- Cd₂SO (P-4m2): r2SCAN+rVV10 (remark: doubtful: it includes the strain energy of another functional's geometry) mixing energy relative to CdS and CdO in the F-43m structure 53.60 meV atom⁻¹
- SrMgCu₂Si₂ (P-3m1), with the lattice vectors of SrMgPt₂Si₂: PBEsol mean density of states in a window of roughly ±0.2 eV centred on EF 0.414 states/eV per atom, direction-averaged Drude plasma frequency 4.585 eV, intraband plasma energy for polarisation parallel to the basal plane 4.825 eV, Drude ħω_p (c-axis component) 4.062 eV, orientationally averaged ρλ figure of merit 14.98 10⁻¹⁶ Ω m², ab-plane ρ × λ 13.86 10⁻¹⁶ Ω m²
- CaSbN (P2₁/m): HSE06 Voigt–Reuss–Hill shear modulus 31.65 GPa, VRH Young's modulus 80.42 GPa, Poisson's ratio (Hill) 0.271, vL (polycrystal) 4.627 km s⁻¹, isotropic aggregate VS 2.595 km s⁻¹, θD from elastic constants 313.1 K
- NbAl (Cmmm): r²SCAN isotropic aggregate VS 3.495 km s⁻¹, θD from elastic constants 455.0 K
- BiCrO₃ (R-3c): SCAN+rVV10 (remark: not the ground state) hole conductivity effective mass (directional harmonic mean) 1.593 m₀, maximum atom-resolved spin moment 2.778 μB; vs experiment: BiCrO3 (monoclinic distorted perovskite, C2/c): ordered moment = 2.55 μB (powder, for Cr, neutron diffraction)
- MoNi₂ (P6/mmm): PET-OMAD-S (machine-learned potential) single-crystal elastic constant C44 52.15 GPa, Poisson's ratio (Hill) 0.347, vL (polycrystal) 5.976 km s⁻¹, isotropic aggregate VS 2.894 km s⁻¹, θD from elastic constants 423.8 K
- infinite-layer CaCuO₂, +0.8% (110) biaxial strain: WC cell volume per atom 11.7 Å³/atom
- CdZnHg2STe3 (Amm2), -2.4% biaxial strain in the (001) plane: HSE06 calculated direct band gap 0.625 eV, energy relative to the unstrained structure 6.078 meV atom⁻¹, average in-plane stress (tensile positive) -1.268 GPa